With DFT-PBEsol, we obtain for h-TiAl₂ a maximum distance from Ti to its first-shell neighbors of 2.985 Å.

Calculations on C54 TiSi2 (Fddd) (-1.2% uniaxial strain along [010]) with DFT-PBE yield an atomic volume of 14.0 A^3/atom. In the lab, unstrained TiSi2 (Fddd) shows a volume of 14.14 Å³/atom (diffraction).

With AM05, we obtain for trigonal HfSiC₂ (P3m1, no. 156) (uniaxially strained by -2% along [0001]) an electron effective mass m* of 0.30 m0.

Calculations on monoclinic WV₃O₈ (tungsten vanadium oxide) (C2/m, no. 12) with MACE-MPA-0 (machine-learned potential) yield a lowest optical-branch frequency at the BZ center (negative for an imaginary mode) of -314.4 cm-1.

Calculations on orthorhombic GeSi₂O₆ (C222, no. 21) (-1% biaxial strain parallel to (001)) with PET-MAD-S 1.6 (machine-learned potential) yield an atomic volume of 14.4 A^3/atom.

Calculations on HfZr3O8 (Amm2) (-1.5% biaxial strain in the (001) plane) with DFT-PBEsol yield an electron effective mass m* of 0.86 m0.

Calculations on trigonal CsAgCl₂ (cesium silver chloride) (P-3m1, no. 164) with DFT-PBEsol (remark: doubtful) yield a hole conductivity effective mass (directional harmonic mean) of 1.451 m0.

With DFT-PBEsol, we obtain for tetragonal MnPtSb (manganese platinum antimonide) (P4₂/mmc, no. 131) a spin polarization ratio near the Fermi energy of -20.86 %, a maximum site-projected spin moment of 3.942 μB and an energy difference ΔE with respect to the F-43m ordered configuration of 177.9 meV/atom. In experiments on MnPtSb (half-Heusler, F-43m), the ordered moment is 4.02 μB (for Mn, spin moment only, XMCD sum rules).

With PBE+D3(BJ), we obtain for trigonal PbSiP₂ (P3m1, no. 156) (pressure: 8 GPa) a lattice constant a of 3.511 Å, a lattice parameter c of 7.956 Å, a mass density of 5.811 g/cm^3, an average nearest-neighbor distance ⟨dNN⟩ of 2.304 Å, a shortest P–neighbor distance in the first coordination shell of 2.169 Å and a maximum distance from P to its first-shell neighbors of 2.249 Å.

Calculations on monoclinic WMo₅N₆ (tungsten molybdenum nitride) (C2/m, no. 12) (uniaxially strained by +2% along [010]) with DFT-PBEsol yield an atomic volume of 9.9 A^3/atom.

With DFT-PBEsol, we obtain for hexagonal K₅AgS₃ (potassium silver sulfide) (P-62m, no. 189) (+3% biaxial strain parallel to (0001)) an atomic volume of 34.0 A^3/atom.

With MACE-MPA-0 (machine-learned potential), we obtain for tetragonal GeSnSSe (P4/mmm, no. 123) a bulk modulus K of 59 GPa.